DFT results

DFT (r2SCAN) predicts that SrNb<sub>2</sub>O<sub>6</sub> [Pbam] (remark: doubtful: two programs disagree under PBEsol) has an electron effective mass of 0.76 electron masses.
DFT-PBEsol gives Ta<sub>2</sub>CdCl<sub>6</sub> [C2/m] (remark: doubtful: it includes the strain energy of another functional's geometry) a formation energy of -1.1 eV per atom.
DFT (r2SCAN) gives KLaO2 [P63/mmc] a volume of 19 Å³ per atom. Experiment gives KLaO2 (R-3m) a volume of 18.49 Å³/atom (diffraction).
rev-vdW-DF2 predicts that TaTi<sub>2</sub>Ru [P4/mmm] has a volume of 16 Å³ per atom.
evGW@r2SCAN gives LaYO3 [P-3m1] (at 5 GPa) a theoretical band gap of 6.2 eV.
DFT (LDA) predicts that ZrGeC<sub>2</sub> [P3m1] (remark: doubtful: it includes the strain energy of another functional's geometry) has a formation energy of 0.3 eV per atom.
hybrid DFT (HSE06) predicts that SnGe<sub>3</sub>C<sub>2</sub> [P3m1] (under 2.5 GPa) has a lowest optical phonon at the zone centre (negative if imaginary) of 64.86 cm⁻¹.
DD-RSH-CAM gives HfSiO4 [P63mc] (on the lattice of TiSiO4) a theoretical smallest direct gap of 9.602 eV.